1. FeCaSrGeO6 (#216), cell parameters taken from SrCaFeSnO6: AM05 mean density of states in a window of roughly ±0.2 eV centred on E_F 0.201 states/eV per atom, DOS spin polarization near E_F 75.33 %, highest spin moment of any atom 3.268 μB
2. In2AsSb (P4/nmm), started as Pmmn: r²SCAN V/N 27 Å^3/atom
3. LuGe3 (#63): PET-MAD-S 1.6 (machine-learned potential) ΔH_f -0.4 eV atom⁻¹
4. C6H6BrN (#11): rVV10 min. optical phonon freq. at Γ (imag. as negative) 24.07 cm⁻¹
5. ScBN2 (#160): HSE06 effective mass of electrons 1.42 m₀
6. UPb2P2O10 (#12): HSE06 (remark: doubtful: it relaxed to a cell whose proportions differ from the given one's by over 8%) V/N 17 Å^3/atom [observed: UPb2P2O10 (P-1): volume = 15.35 Å³/atom (diffraction)]
7. C28H24N2O4S4 (#2): HSE06+D3(BJ) calculated band gap E_g 1.8 eV
8. Hg3Cd3SSe5 (#8): GW (G0W0 from r2SCAN) calculated min. direct gap 0.434 eV
9. CdGaCsCl6 (#149): LMBJ calculated band gap E_g 5.5 eV
10. Ca2TeCl2 (#164): r2SCAN+D3(BJ) V/N 28 Å^3/atom
11. Al6RhIrW4 (#164): MS2 (remark: doubtful: it includes the strain energy of another functional's geometry) ΔH_f -0.3 eV atom⁻¹
12. GaPdZrLi (#215): r²SCAN ΔH_f -0.5 eV atom⁻¹
13. Au2AgSn4 (R-3m): PBEsol mean density of states in a window of roughly ±0.2 eV centred on E_F 0.398 states/eV per atom
14. PbCu7 (#225): PBEsol min. optical phonon freq. at Γ (imag. as negative) 58.52 cm⁻¹
15. C10H18 (#14), under 1 GPa pressure: TM (remark: doubtful) effective mass of electrons 1.86 m₀
16. HfGeO4 (#65): PBE0 calculated min. direct gap 3.946 eV
17. CClN (#59), under 1.5 GPa pressure: PBEsol+D3(BJ) (remark: doubtful) reciprocal of the direction-averaged inverse hole effective mass 1.957 m₀
18. Sr4Ga6O12S (I-43m): SevenNet-l3i5 (machine-learned potential) ΔH_f -2.2 eV atom⁻¹
19. PtCo4Fe (#191): r²SCAN V/N 12 Å^3/atom
20. Ti2VS2Se4 (#156), cell parameters taken from TaTi2S2Se4: r²SCAN mean density of states in a window of roughly ±0.2 eV centred on E_F 0.128 states/eV per atom, DOS spin polarization near E_F 54.96 %, highest spin moment of any atom 1.217 μB
21. double perovskite RuLa2LiO6, ε_biax = -1.2% in the (001) plane: HSE06 highest spin moment of any atom 2.119 μB, 50th-percentile optical transition energy 8.462 eV [observed: unstrained RuLa2LiO6 (P21/c): ordered moment = 2.2 μB (for Ru, give or take 0.2, by neutron diffraction)]
22. RbCN (#59): r²SCAN ΔH_f -0.4 eV atom⁻¹ [observed: RbCN (Fm-3m): formation enthalpy = -117 kJ/mol (298.15 K)]
23. Cs2NaScCl6 double perovskite (Fm-3m): HSE06+BSE ground-state direct-exciton binding energy 1.859 eV, lowest bright exciton energy 4.159 eV, real part of the complex refractive index at 589 nm with excitonic effects 1.840
24. Ti6ZrC2N5 (#8), [010] axis strained uniaxially by -3%: PBEsol mean density of states in a window of roughly ±0.4 eV centred on E_F 0.329 states/eV per atom, strain energy per atom 18.03 meV/atom, σ_uniaxial (tensile > 0) -20.56 GPa